When AgZrS2 [R3m] (on the lattice of LiZrS2) is calculated with GGA-PBE (remark: without LO-TO splitting), the ω_max(Γ) is 339 cm-1.
When Na2WO4 (sodium tungstate) [Fd-3m] ((001) plane strained biaxially by +1.6%) is calculated with GGA-PBEsol, the effective mass of electrons is 0.55 m₀.
We ran PET-OMAD-S (machine-learned potential) on PbGe [P63/mmc] (external pressure of 4.5 GPa) and found that its cell volume per atom is 24.2 Å³/atom.
When In2S3 (indium(III) sulfide) [R-3m] (uniaxial strain ε = +2% along [1-100]) is calculated with DFT-LDA, the E_strained − E_unstrained is 2.636 meV per atom and the applied uniaxial stress (σ > 0 for tension) is 1.970 GPa.
When Cu2WTi [Pmm2] is calculated with EAM (force field) (remark: doubtful: it relaxed to a cell whose proportions differ from the given one's by over 8%; without LO-TO splitting), the ω_max(Γ) is 258 cm-1.
We ran AM05 on In2Y3N5 [R-3m] and found that its effective mass of electrons is 0.49 m₀.
Experimentally, Si3N4 (P63/m) has a shear modulus of 120 GPa (β, ceramic, sintered with 2 wt% Al2O3 and 6 wt% Y2O3, over 99.5% dense), a Young's modulus of 310 GPa (ceramic, hot-pressed, >95% Si3N4), a C11 of 433 GPa (single crystal, Brillouin scattering), a C12 of 195 GPa (β, single crystal) and a C13 of 127 GPa (single crystal, Brillouin scattering). We ran GGA-PBEsol on β-silicon nitride (input structure in space group P63/m) and found that its GH is 118.2 GPa, its Hill-averaged Young's modulus is 305.1 GPa, its elastic stiffness constant C11 is 409.7 GPa, its elastic stiffness constant C12 is 191.6 GPa and its elastic stiffness constant C13 is 113.2 GPa.
When SnZrSe4 [P-3m1] is calculated with DFT-LDA (remark: doubtful: it includes the strain energy of another functional's geometry), the heat of formation is -0.82 eV per atom.